DFT results

Within HSE06, the Li2KSbSe4(100) surface (I-42m) (film 7.0 angstroms in thickness) is found to have a calculated band gap Eg of 2.77 eV.
A (100) slab of BiIn3Ba (t ≈ 7 Å, outermost In atoms replaced with Pb) was studied in PBEsol, where its E_vac − EF equals 3.33 eV.
Within mTASK, a neutral H interstitial in r-BN (R3m) (64-atom cell) is found to have a calculated maximum bandgap in the neighbourhood of the Fermi energy of 4.390 eV and a calculated occupied-unoccupied gap of 1.193 eV. In the lab, undoped BN (3-layer polytype, R3m) shows an optical gap of 5.95 eV (8 K, micro-photoluminescence).
CrSeI (P21/m) was studied in vdW-DF-cx+U, where its maximum local spin moment equals 3.352 Bohr magnetons.
Within HSE06, Ag4Pd5 (I4/mmm) (remark: doubtful: it includes the strain energy of another functional's geometry) is found to have a formation energy of -0.10 eV atom⁻¹.
Al2MgO4 (R3m) was studied in PBEsol, where its formation energy equals -2.99 eV atom⁻¹. In the lab, Al2MgO4 (spinel, Fd-3m) shows a formation enthalpy of -552.6 kcal/mol (298.15 K, equilibrium).
Within LDA, an isolated sheet of GaInTe2 (P-3m1) (1-layer-thick film) (remark: doubtful: it includes the strain energy of another functional's geometry) is found to have a formation energy of -0.22 eV atom⁻¹.
Within HSE06, P incorporated on the C sublattice in MoVC (Pca21) (1 out of 8) (remark: doubtful: it includes the strain energy of another functional's geometry) is found to have a substitutional energy of 1.51 eV.
LuO2 (C2/m) was studied in HSE06, where its calculated maximum bandgap in the neighbourhood of the Fermi energy equals 5.929 eV and its calculated occupied-unoccupied gap equals 5.929 eV.
AuSc4Se3 (P2/c) was studied in HSE06, where its mean density of states in a window of roughly ±0.4 eV centred on EF equals 0.405 states/eV per atom.
A neutral Li vacancy in a sheet of LiSnBr3 (20-atom cell) was studied in HSE06, where its calculated maximum bandgap in the neighbourhood of the Fermi energy equals 2.137 eV, its calculated occupied-unoccupied gap equals 0.465 eV, its total spin moment per cell equals 1 Bohr magnetons and its maximum local spin moment equals 0.272 Bohr magnetons.
A neutral Zr-on-Fe antisite defect in Fe3Zr2Ge (P63/mmc) (calculated in a cell of 36 atoms) was studied in r2SCAN, where its average outward displacement of the defect's nearest neighbors equals 0.083 Å and its largest displacement of a host atom equals 0.113 Å.